DFT results

Calculations on yttrium indium aluminum nitride (YInAl2N4) in Pmmm with PBEsol yield a calculated band gap of 0.9 eV.
With GW (G0W0 from PBEsol), we obtain for Mg2CdZnO4 in P3m1 (at 6 GPa) a calculated band gap of 2.2 eV.
With HSE06@PBE, we obtain for SnSiO4 in F222 (biaxial ε_∥ = -1%, (001) plane) a calculated band gap of 4.2 eV.
Experiment gives WMoS4 (alloy, P63/mmc) a band gap of 1.4 eV (photoluminescence at ambient conditions). With GW (G0W0 from PBE), we obtain for tungsten molybdenum sulfide (WMoS4) in P-6m2 a calculated band gap of 1.3 eV.